Calculated properties

Crystal & Space group & System & observed & Theory & Remark & Formation enthalpy [eV atom⁻¹] \\
\hline
monoclinic TaReSi4 & C2/m & - & - & DFT (PBE) & - & -0.38 \\
monoclinic GeSiO4 & P21 & - & - & DFT (PBE) & doubtful: it includes the strain energy of another functional's geometry & -2.11 \\
Cd2Al3GaSe8 & C2 & - & - & DFT-LDA & doubtful: it includes the strain energy of another functional's geometry & -0.73 \\
orthorhombic Cu3TaSe2S2 & Cmm2 & - & - & DFT (r2SCAN) & - & -0.67 \\
antifluorite Be2B & - & - & formation enthalpy = -16.7 kcal/mol (298 K) & r2SCAN+D3(BJ) & doubtful: it includes the strain energy of another functional's geometry & 0.07 \\
orthorhombic Cr3AlO4Cl4 & Amm2 & two-dimensional (2D) nanosheet, 1 layer thick & - & rev-vdW-DF2 & - & -1.90 \\
HfTiSn2S8 & C2/m & - & - & DFT (PBEsol) & - & -0.90 \\
GeCrTe3 & R-3 & - & - & PET-OMat-S+D3(BJ) (machine-learned potential) & - & -0.18 \\
2H-GaS & - & - & formation enthalpy = -194.1 kJ/mol (298 K) & r2SCAN+D3(BJ) & doubtful: it includes the strain energy of another functional's geometry & -0.83 \\
monoclinic Si6GeC3Sn2 & Cm & - & - & RPBE & doubtful: it includes the strain energy of another functional's geometry & 0.38 \\
TiNbCN & I-4m2 & - & - & DFT (PBEsol) & - & -1.23 \\
In2GaAlSb4 & Pmm2 & - & - & DFT (PBEsol) & - & -0.08 \\
chalcopyrite CuInS2 & I-42d & - & formation enthalpy = -222 kJ/mol (give or take 0.034, from 902 to 1,110 K, by Knudsen-cell mass spectrometry) & DFT (PBEsol) & - & -0.51 \\
Sn2PbGe3Si4 & Pm & - & - & PET-MAD-S 1.6 (machine-learned potential) & - & 0.18 \\
orthorhombic Ti4C2TeSe3 & Amm2 & - & - & PET-MAD-S 1.6 (machine-learned potential) & doubtful: it includes the strain energy of another functional's geometry & -0.79 \\
orthorhombic PbGeCl4 & Pmn21 & - & - & RPBE & - & -1.02 \\